Ga3PAs2 in Pmn21; PBEsol; cell parameter a: 3.952 Å; b lattice parameter: 11.87 Å; c: 5.570 Å; theoretical density: 4.959 g/cm³; mean nearest-neighbor separation: 2.398 Å
In2AlPAs2 in Imm2; RPBE; harmonic mean of the directional hole effective masses: 0.103 mₑ
AuSn3 in Pm-3m; PET-MAD-S 1.6 (machine-learned potential); G_VRH: 9.87 GPa; E_VRH: 28.04 GPa; single-crystal elastic constant C11: 63.96 GPa; single-crystal elastic constant C12: 55.97 GPa; single-crystal elastic constant C44: 17.79 GPa; Poisson's ratio from the Hill-averaged bulk and shear moduli: 0.420
Ruddlesden-Popper Sr2ZrO4 in I4/mmm, -2.4% uniaxial strain along [001], other dimensions held; PBEsol (remark: doubtful); effective mass of electrons: 0.51 mₑ
MgCdCo4O8 in F-43m; PBE; cell parameter a: 8.313 Å; theoretical density: 5.785 g/cm³; mean nearest-neighbor separation: 1.951 Å
ZrNbN2 in P4/mmm, +1% uniaxial strain along [001]; PBEsol; cell parameter a: 3.151 Å; c: 4.515 Å; theoretical density: 7.861 g/cm³; mean nearest-neighbor separation: 2.228 Å; d_min(Zr–first shell): 2.228 Å; longest Zr bond length in the first coordination shell: 2.257 Å
Mn3FeAs4 in Pm; PBE; formation energy per atom: -0.25 eV per atom
Nb2O2F3 in C2/c, +2% biaxial strain in the (001) plane; PET-MAD-S 1.6 (machine-learned potential); volume per atom: 13.1 A^3/atom; vs experiment: unstrained Nb2O2F3 (C2/c): volume = 12.79 Å³/atom (296 K, diffraction)
HfO2 in P42/nmc, at 2.5 GPa; PBE (remark: without LO-TO splitting); highest phonon wavenumber at q = 0 (without LO–TO splitting): 667 cm⁻¹; vs experiment: HfO2 (P21/c) at ambient pressure: highest zone-centre phonon = 773 cm⁻¹ (Raman scattering)
Ta2VOs in Fm-3m; PET-OMat-S (machine-learned potential); polycrystalline longitudinal sound velocity: 4.824 km s⁻¹; S-wave velocity of the polycrystalline material: 2.440 km s⁻¹; Debye temperature ΘD from the average sound velocity: 323.8 K
InGaPAs in Pmm2, +0.5% biaxial strain in the (100) plane; PBE; cell parameter a: 4.100 Å; b lattice parameter: 4.159 Å; c: 5.910 Å; theoretical density: 4.787 g/cm³; mean nearest-neighbor separation: 2.491 Å; d_min(P–first shell): 2.439 Å
HfSe2 in Fm-3m; PW91 (remark: doubtful); density of states within about 0.2 eV of the Fermi energy: 0.291 states/eV per atom; average band velocity magnitude at EF: 5.563 10⁵ m/s
ZnTlGaO4 in R3m, -1% uniaxial strain along [11-20]; PET-OMAD-S (machine-learned potential); strain energy per atom: 0.487 meV atom⁻¹; tension-positive uniaxial stress: -1.262 GPa
Ga2PAs in P3m1; LDA; calculated Eg (direct): 0.844 eV; vs experiment: GaP0.5As0.5 (alloy, F-43m): smallest direct gap = 2.04 eV (polycrystal, 1e+17 carriers per cm³, 300 K, electroreflectance)
InAl2PAs2 in Imm2; PBE (remark: without LO-TO splitting); highest phonon wavenumber at q = 0 (without LO–TO splitting): 414 cm⁻¹
Ta3VSe10 in Cm, +1% biaxial strain in the (001) plane; PBEsol; cell parameter a: 12.42 Å; b lattice parameter: 6.654 Å; c: 10.88 Å; theoretical density: 5.782 g/cm³; mean nearest-neighbor separation: 2.396 Å; d_min(Se–first shell): 2.317 Å
SiO2 in P6222, -0.5% uniaxial strain along [0001]; BKS (force field); strain energy per atom: 0.109 meV atom⁻¹; tension-positive uniaxial stress: -0.506 GPa
PbZn3Se2Te2 in Cm; MACE-MPA-0 (machine-learned potential); formation energy per atom: -0.46 eV per atom
Ta2W3N5 in P-6m2; PET-OMAD-S (machine-learned potential); volume per atom: 10.3 A^3/atom
zinc-blende SiSn; SevenNet-l3i5 (machine-learned potential); volume per atom: 27.9 A^3/atom
Li4NbO4 in I4/m, +1.5% biaxial strain in the (001) plane, other dimensions held; PBEsol; mean nearest-neighbor separation: 1.944 Å; d_min(Li–first shell): 1.947 Å; longest Li bond length in the first coordination shell: 2.052 Å
Lu3ZrTe4 in Pm-3m; PET-OMAD-S (machine-learned potential); formation energy per atom: -0.88 eV per atom
HfZr2GeS8 in P-4m2; MACE-MPA-0 (machine-learned potential); volume per atom: 20.6 A^3/atom
SnSiO4 in P21/c, -1% uniaxial strain along [100]; TPSS; volume per atom: 9.9 A^3/atom